Calculated properties

Within r2SCAN, monoclinic Nd(SO4)(OH) in P21/c is found to have an energy of formation of -2.3 eV per atom.

trigonal Y-Rh-Sn compound Y7Rh6Sn23 in P-3m1 was studied in r2SCAN, where its energy of formation equals -0.6 eV per atom.

rhombohedral Ba-Pd-Au-Zn compound BaPdAuZn in R3m was studied in r2SCAN, where its energy of formation equals -0.6 eV per atom.

Within r2SCAN, hexagonal TiTaCAs in P63mc is found to have an energy of formation of -0.9 eV per atom.

monoclinic C18H20O8P2Pb in C2 was studied in r2SCAN+rVV10, where its energy of formation equals -0.5 eV per atom.

In the lab, PdCl2 (phase not stated) shows a formation enthalpy of -171.5 kJ/mol (298 K). Within r2SCAN+rVV10, β-PdCl2 is found to have an energy of formation of -0.7 eV per atom.

Within r2SCAN, tetragonal Ba-In-Ga compound Ba6In2Ga in P42/mnm is found to have an energy of formation of -0.4 eV per atom.

trigonal cesium sodium yttrium fluoride Cs3Na2YF9 in P-3m1 was studied in r2SCAN, where its energy of formation equals -3.2 eV per atom.

Within r2SCAN, tetragonal Zr-Rh-Ir-Ga compound ZrRhIrGa in I-4m2 is found to have an energy of formation of -0.9 eV per atom.

Within r2SCAN, monoclinic thallium manganese chromium selenide Tl3Mn2CrSe6 in C2/m is found to have an energy of formation of -0.7 eV per atom.

Within r2SCAN+rVV10, trigonal barium rhodium oxide Ba6RhO in P-31m is found to have an energy of formation of -0.7 eV per atom.

ZrCu2Ga3 in Cmmm was studied in r2SCAN, where its energy of formation equals -0.3 eV per atom.

monoclinic Cr-Co-Ni compound Cr2Co5Ni4 in C2/m was studied in r2SCAN, where its energy of formation equals 0.1 eV per atom.

Within r2SCAN, MnRh2Pt8 in C2/m is found to have an energy of formation of -0.2 eV per atom.

orthorhombic KH2SI in Pmma was studied in r2SCAN+rVV10, where its energy of formation equals -0.7 eV per atom.

Within r2SCAN, hexagonal Ti4InC2Sb in P-6m2 is found to have an energy of formation of -0.8 eV per atom.

Within r2SCAN+rVV10, Ba3In2Te6 in C2/c is found to have an energy of formation of -1.3 eV per atom.

Ni3Pt3Ga2 in Pmmm was studied in r2SCAN, where its energy of formation equals -0.4 eV per atom.

Within r2SCAN, LaAu9Sn2 in R-3m is found to have an energy of formation of -0.2 eV per atom.

monoclinic potassium lithium fluoride K3Li2F7 in P2/m was studied in r2SCAN, where its energy of formation equals -2.5 eV per atom.

Within r2SCAN+U+rVV10, Na4NiI6F in Cm is found to have an energy of formation of -1.2 eV per atom.

VCo4Ga5 in P4/mmm was studied in r2SCAN, where its energy of formation equals -0.2 eV per atom.

orthorhombic potassium thallium arsenide K3TlAs2 in Ibam was studied in r2SCAN+rVV10, where its energy of formation equals -0.5 eV per atom.

In experiments on Zr2Co (I4/mcm), the formation enthalpy is -79.19 kJ/mol (298 K, direct synthesis calorimetry). monoclinic Zr-Co compound Zr2Co in C2/m was studied in r2SCAN, where its energy of formation equals -0.2 eV per atom.

monoclinic C16H16N2O2S2 in C2/c was studied in r2SCAN+rVV10, where its energy of formation equals -0.1 eV per atom.

TlPd2S3 in P-3m1 was studied in r2SCAN, where its energy of formation equals -0.5 eV per atom.

Within r2SCAN+U+rVV10, monoclinic NiSeO2 in C2 is found to have an energy of formation of -0.6 eV per atom.

hexagonal Mg-In-Ga compound MgIn2Ga6 in P6/mmm was studied in r2SCAN, where its energy of formation equals 0.1 eV per atom.

Within r2SCAN+rVV10, orthorhombic aluminum telluride Al2Te5 in Cmc21 is found to have an energy of formation of -0.4 eV per atom.

Within r2SCAN+rVV10, C9H14N2O2S2 in P-1 is found to have an energy of formation of -0.2 eV per atom.

monoclinic Ca-Zn-Ga compound Ca2Zn2Ga3 in C2/m was studied in r2SCAN, where its energy of formation equals -0.4 eV per atom.

Within r2SCAN, tetragonal Mg-Mo-Pd compound MgMoPd6 in P4/mmm is found to have an energy of formation of -0.3 eV per atom.